Benchmark for YFeSi (P4/nmm)

Lattice constant c. In the lab it is 6.8 Å (powder). Calculations give 6.463 Å with DFT-PBEsol and 6.46 Å with DFT-r2SCAN.